DFT results

compound & space group & system & functional & result & experimental value \\
\hline
La5Ag2Sn & I4/mcm & - & r²SCAN & net spin moment 0.1 Bohr magnetons per atom & - \\
Cs4IrO4 & C2/m & - & r2SCAN shifted to the HSE06 gap & n (λ = 589 nm, E at 31° to a) 1.86; refractive index along the b axis at 589 nm 2.11; refractive index (589 nm, 50° from c) 2.15 & - \\
AgNiGaF6 & P-31c & - & r2SCAN+U & electron band mass 0.52 m_0 & - \\
RaCdOTe & P6_3mc & - & r2SCAN with spin–orbit coupling & spin splitting ΔEVB 0.00 meV; magnitude of the conduction-band spin splitting 8 meV; conduction-band spin-splitting constant α 0.45 eV Å & - \\
YbRu2Ge2 & I4/mmm & 99Ru Mössbauer parameters & r²SCAN & Ru IS vs. Ru metal -0.46 mm/s; ruthenium nuclear quadrupole coupling e²Qq 0.46 mm/s; principal component of the electric field gradient at the ruthenium site 5.97 ×10²¹ V/m²; Ru quadrupolar asymmetry parameter ηQ 0.03 & - \\
Hf3Ta3N & Fd-3m & - & r²SCAN & hafnium 5d density of states at the Fermi energy per eV per hafnium atom 0.77; tantalum 5d density of states at the Fermi energy per eV per tantalum atom 0.96; nitrogen 2p density of states at the Fermi energy per eV per nitrogen atom 0.097 & - \\
ordered In0.5Al0.5F3 & C2/m & - & r2SCAN+rVV10 & Al–F nearest-neighbor distance 1.79 angstrom; In–F nearest-neighbor distance 2.06 angstrom & - \\
Dy(IO3)3 & P2_1/c & - & r²SCAN & average QTAIM atomic volume of Dy 13.2 Å³; average QTAIM atomic volume of I 16.4 Å³; average QTAIM atomic volume of O 15.0 Å³ & - \\
ZrNb2C2 & Immm & - & r²SCAN & imaginary dielectric function ε2 (interband only) at 0.5 eV 40; imaginary dielectric function ε2 (interband only) at 0.75 eV 24; imaginary dielectric function ε2 (interband only) at 1 eV 23; imaginary dielectric function ε2 (interband only) at 1.25 eV 20; imaginary dielectric function ε2 (interband only) at 1.5 eV 18; imaginary dielectric function ε2 (interband only) at 2 eV 17 & - \\
Tl4CdV5O15Cl & P4 & - & r²SCAN & principal component of the electric field gradient at the thallium site -8.27 ×10²¹ V/m²; Tl quadrupolar asymmetry parameter ηQ 0.41; principal component of the electric field gradient at the cadmium site 9.11 ×10²¹ V/m²; Cd quadrupolar asymmetry parameter ηQ 0.00; principal component of the electric field gradient at the chlorine site 7.58 ×10²¹ V/m²; Cl quadrupolar asymmetry parameter ηQ 0.00 & - \\
Mg2InGa2 & P4/mbm & - & r²SCAN & lightness in the CIE L*a*b* color space 94; colour parameter a* 0.00; CIELAB b* (+ yellow, − blue) 2; metric chroma C*ab 2 & - \\
TlInS2-III & P63/mmc & - & r²SCAN & computed minimum direct band gap with spin-orbit coupling 1.62 eV & TlInS2 (monoclinic layered, C2/c): smallest direct gap 2.28 eV (300 K, optical measurements) \\
C5H5Br2N & Pca2_1 & - & r2SCAN+rVV10 & electron occupation of the 4p subshell per bromine atom 5.3; occupied Br 4p band centre relative to the VBM -1.32 eV & - \\
SrGa4S7 & Pmn2_1 & - & r2SCAN shifted to the HSE06 gap & refractive index for 589 nm light polarised parallel to the a-axis 2.41; refractive index along the b axis at 589 nm 2.35; RI at 589 nm (along c) 2.33 & - \\
Gd3Au7Sn3 & P6_3/m & - & r²SCAN & volume per atom 22 Å³/atom & volume 21.01 Å³/atom (296 K, diffraction) \\
CaYCuS3 & P2_1/m & - & HSE06 & computed lowest direct bandgap 1.57 eV; computed electronic band gap Eg with SOC included 1.56 eV & - \\